First-principles data

In experiments on Rh2GdSi2 (I4/mmm), a = 4.042, c = 9.986 Å (ThCr2Si2-type tetragonal, powder X-ray diffraction). Within LAK, Rh2GdSi2 (space group I4/mmm, #139) is found to have a lattice constant a of 4.088 Å and a lattice constant c of 10.070 Å.

Experimentally, CuSCN (Pbca) has a = 6.662, b = 10.994, c = 7.224 Å (diffraction, on the paper's own axes). alpha-CuSCN was studied in r2SCAN+rVV10, where its lattice constant a equals 6.518 Å, its lattice constant b equals 10.964 Å and its lattice constant c equals 7.071 Å.

CuSe3Br (space group Pmna, #53) was studied in SCAN, Reuss's bound, as under hydrostatic pressure, where its bulk modulus equals 16 GPa.

Within vdW-DF-cx, bismuthinite (Bi2S3) (space group Pnma, #62) (remark: without LO-TO splitting) is found to have a highest zone-center phonon of 289 cm⁻¹.

As measured, SnPd3 (Pm-3m) has a = 3.974 Å (polycrystal, powder XRD). L12 SnPd3 was studied in HSE06+D3, where its lattice constant a equals 3.930 Å.

wolframite InTaO4 (space group P2/c) was studied in HSE06+D3, where its isotropic shear modulus equals 79.7 GPa, its isotropic Young's modulus equals 211 GPa, its isotropic Poisson's ratio equals 0.323, its elastic constant C11 equals 287 GPa, its elastic constant C12 equals 167 GPa and its elastic constant C13 equals 165 GPa.

Experiment gives Zn2GeO4 (R-3) a = 14.233, c = 9.526 Å (undoped, XRD Rietveld refinement). Within vdW-DF2, phenacite-type Zn2GeO4 is found to have a lattice constant a of 14.667 Å and a lattice constant c of 9.823 Å.

In the lab, Si3N4 (Fd-3m) shows a band gap of 4.85 eV (powder, soft X-ray emission and absorption). Within r²SCAN, cubic Si3N4 is found to have a calculated least direct gap of 4.05 eV.

In experiments on Ta3N5 (orthorhombic Ta3N5, Cmcm), the highest zone-centre phonon is 910 cm⁻¹ (film, 300 K, Raman spectroscopy). orthorhombic Ta3N5 was studied in r2SCAN+rVV10 (remark: without LO-TO splitting), where its highest zone-center phonon equals 905 cm⁻¹.

As measured, GdRu2 (P63/mmc) has a saturation moment per atom of 2.1 μB (MgZn2 type, 0 K). Within B3LYP, GdRu2 (space group P63/mmc) is found to have a magnetic moment of 2.0 μB per atom.

Experiment gives PbCuAsS3 (Pmn21) a = 7.636, b = 8.081, c = 8.747 Å (diffraction, on the paper's own axes). Within optB86b-vdW, PbCuAsS3 (space group Pmn21) is found to have a lattice constant a of 7.665 Å, a lattice constant b of 8.061 Å and a lattice constant c of 8.708 Å.

Within HSE06, corrected for spin-orbit coupling, double perovskite WZnBa2O6 is found to have a formation energy of -2.5 eV per atom.

In the lab, SnGeS3 (P21/c) shows b = 10.22, c = 6.873 Å (on the paper's own axes). SnGeS3 (space group P21/c, #14) was studied in GGA-PBE, where its lattice constant a equals 7.915 Å, its lattice constant b equals 10.711 Å, its lattice constant c equals 6.922 Å and its cell angle β equals 105.34 degrees.

Measurements on Cr2HgSe4 (Fd-3m) find an ordered moment of 3 μB (for Cr, 2 K, saturation magnetization per Cr ion). spinel Cr2HgSe4 was studied in AM05, where its spin moment of Cr equals 2.80 μB.

Experimentally, Fe2O3 (R-3c) has a C33 of 299.2 GPa (single crystal, 298 K, ultrasonic), a C44 of 85 GPa (hematite, single crystal) and a C66 of 93.5 GPa (hematite, single crystal). Within revTPSS, α-Fe2O3 is found to have an elastic constant C33 of 276 GPa, an elastic constant C44 of 73.5 GPa and an elastic constant C66 of 80.0 GPa.

CdCs2Ge3S8 (space group P212121, #19) was studied in r²SCAN, where its formation energy equals -0.8 eV per atom.